| Formula | Space group | Case | Theory | Remark | Mean atomic volume [Å³/atom] | experiment |
|---|---|---|---|---|---|---|
| Sr₂CaCoS₆ | P2₁/c | spin polarisation off | HSE06 | - | 21.8 | - |
| InSbSe₄ | P2/c | - | rVV10 | - | 27.5 | - |
| Ag₅Al₂ | I4/mmm | - | PET-OMat-S (machine-learned potential) | - | 17.0 | - |
| H6NiO3F3 | R3m | - | PET-OMat-S (machine-learned potential) | - | 8.8 | - |
| C12H18Cd2Cl4N6Se2 | P-1 | - | HSE06+D3(BJ) | - | 12.2 | - |
| germanium tetrafluoride | Fdd2 | - | rev-vdW-DF2 | doubtful | 16.4 | GeF4 (I-43m): volume 16.50 Å³/atom (diffraction) |
| Hg3ZnS2Se2 | Cmm2 | - | PET-MAD-S 1.6 (machine-learned potential) | - | 26.0 | - |
| ScZrFeGe₂ | C2/m | - | r2SCAN+rVV10 | - | 16.7 | - |
| Fe3Mn2Pt4Cu3 | P2/m | - | PBEsol | - | 12.9 | - |
| IrGa | P63/mmc | - | TM | - | 15.6 | IrGa (Pm-3m): volume 13.55 Å³/atom (diffraction) |
| Au6In5Bi | R32 | +4.5% uniaxial strain along [1-100] | PBEsol | - | 22.6 | - |
| Zr₅Tl | Amm2 | - | PBEsol | - | 22.3 | - |